First-principles data

## Fe$_6$Ga$_2$N (P4/mmm)
r²SCAN results
net magnetic moment: 0.62 μB per atom

## CrGe$_3$Lu$_8$O$_{20}$ (P1)
r²SCAN results
shear modulus: 54 GPa
Young's modulus: 135 GPa

## AgAl$_4$InSe$_8$ (F$\bar{4}$3m)
r²SCAN results
formation energy: -0.84 eV per atom

## Mo$_{16}$Ni$_{31}$Os (Fmm2)
r²SCAN results
density: 10.12 g/cm³
energy above competing phases: 14 meV/atom
cohesive energy: 5.08 eV/atom
states at Fermi level: 0.68 per eV per atom

## ZnInGaO4 (R3m)
r²SCAN results
volume: 11.6 Å³ per atom

## ordered ScSe$_{0.75}$S$_{0.25}$ (P$\bar{3}$m1)
r²SCAN results
bulk modulus: 94 GPa

## Ba$_2$P$_3$Pa (C2/m)
r²SCAN results
bulk modulus: 59 GPa

## 3R-niobium(IV) sulfide (R3m)
r²SCAN+D4 results
bulk modulus: 48 GPa
expt.: bulk modulus 57 GPa (3-layer polytype, powder X-ray diffraction in a diamond anvil cell to 14 GPa)

## BaCu$_2$Ga (R$\bar{3}$m), (10$\bar{1}$4)-oriented surface
r²SCAN results
work function: 2.68 eV

## H$_4$N$_2$TeZn (P2$_1$), scheme: MBD-FI, parts: layers
HSE06+MBD-FI (on r²SCAN+rVV10's structures) results
exfoliation energy in HSE06+MBD-FI: 21.9 meV/Å²

## Cd$_3$In$_2$Se$_6$ (R3)
r²SCAN+rVV10 results
volume: 28.8 Å³ per atom

## ordered AgGaSe$_{0.5}$S$_{1.5}$ (C2)
r²SCAN+rVV10 results
net magnetic moment: 0.00 μB per atom

## CoCu$_3$P$_{12}$Si$_8$ (P1)
r²SCAN results
shear modulus: 61 GPa
Young's modulus: 154 GPa

## Ni$_5$Pt$_7$ (C2/m)
r²SCAN results
largest atomic moment: 1.07 μB
magnetisation: 0.49 T
size of the spin polarisation at Fermi level: 53 %
lead of parallel spins over the best other order: 32 meV per magnetic atom

## CaBPO$_5$ (calcium borophosphate) (P3$_1$21)
r²SCAN results
volume: 10.6 Å³ per atom
expt.: volume 10.65 Å³/atom (diffraction)

## Cu3NbO4 (Pnma)
r²SCAN results
net magnetic moment: 0.00 μB per atom